Computed values

Pt33Te31 in No. 160, (0001) facet, slab: large | BEEF-vdW, on RPBE's structures (remark: relaxed again to a c axis 7% longer than its try's) | E_ads of OH (BEEF-vdW): 0.44 eV | E_ads of OOH (BEEF-vdW): 3.42 eV | ΔΔE_ads(OH − OOH) calculated with BEEF-vdW: -2.98 eV
Ni8Zn3GeSi12 in No. 216 | r2SCAN | crystal density: 5.61 g/cm³ | E_hull (compound itself excluded from the hull): 31 meV per atom | atomisation energy per atom: 4.56 eV atom⁻¹ | DOS at E_F: 0.23 per eV per atom
CsGaO2 in No. 122 | r2SCAN+rVV10 | G: 32 GPa | Young modulus: 84 GPa
Ti10Ge5N18 in No. 8 | r2SCAN | crystal density: 5.12 g/cm³ | E_hull (compound itself excluded from the hull): 68 meV per atom | atomisation energy per atom: 5.81 eV atom⁻¹ | DOS at E_F: 0.19 per eV per atom
calcite-type cadmium(II) carbonate | GW (G0W0 from r2SCAN) | calculated bandgap: 5.7 eV
NaBC7 in No. 6 | r2SCAN | volume per atom: 11 Å^3/atom
K6Bi2O in C2/c | RPBE (remark: −0.82 eV on another face) | H adsorption energy (RPBE): 0.16 eV
Y3GeC in No. 62, (100) facet | PBEsol | work function: 2.6 eV
CsCu2VSe4 in No. 40 | r2SCAN | bulk modulus B: 22 GPa
Cu2MgTiTe4 in No. 111 | HSE06 with spin-orbit coupling | calculated bandgap: 1.7 eV
BiCdO2I in No. 63 | r2SCAN | crystal density: 7.50 g/cm³ | E_hull (compound itself excluded from the hull): 53 meV per atom | atomisation energy per atom: 3.18 eV atom⁻¹
karrooite (magnesium dititanate) in No. 63 | HSE06 | calculated bandgap: 4.5 eV; vs experiment: band gap = 3.6 eV (298 K)
Sr4As2Se in No. 122, neutral vacant Se site | r2SCAN | M_tot(with vacancy) − M_tot(pristine): 0.00 μB
Cu2NiSi in No. 164 | r2SCAN | formation enthalpy: -0.1 eV atom⁻¹
YRhO3 in No. 62 | r2SCAN | volume per atom: 11 Å^3/atom
MgAl6SiAs8 in No. 113 | the study of doping limits (r2SCAN, against HSE06's band edges) | p-type pinning energy relative to the VBM: 0.82 eV | n-type dopability limit below the conduction-band minimum (CBM): 0.65 eV | lower of the two doping limits, each measured into the gap from its band edge: 0.65 eV
Er3PdCu in No. 146, H interstitial defect | r2SCAN (remark: 4f moments left out) | change in total magnetization of the cell upon insertion of one H atom: 0.00 μB
VCoRuGa in No. 216 | r2SCAN | largest local moment: 1.43 μB | saturation magnetisation μ_0M_s: 0.00 T | unsigned degree of spin polarisation at E_F: 0.00 % | FM stabilisation energy against the most favourable competing order: -43 meV per magnetic atom; vs experiment: VCoRuGa (alloy, Pm-3m): saturation moment per atom = 0.21 μB (5 K, VSM magnetisation isotherm up to 40 kOe)
SnTa2SeS4 in No. 2 | r2SCAN+rVV10 | largest local moment: 0.27 μB | saturation magnetisation μ_0M_s: 0.00 T | unsigned degree of spin polarisation at E_F: 0.00 % | FM stabilisation energy against the most favourable competing order: -27 meV per magnetic atom
Y7TcSi8O28 in No. 1, (011) facet | r2SCAN | surface energy γ: 1.2 J m-2
Zn7Al2Ge7As16 in No. 81, spin polarization neglected | HSE06 | formation enthalpy: -0.3 eV atom⁻¹
HgZn3Te4 in I-42m | r2SCAN+rVV10 | bulk modulus B: 50 GPa
MgZn4Te5 in P3m1 | the study of doping limits (r2SCAN+rVV10, against HSE06's band edges) | n-type dopability limit below the conduction-band minimum (CBM): 0.41 eV
Cu4Al3Te7 in No. 36 | r2SCAN | bulk modulus B: 56 GPa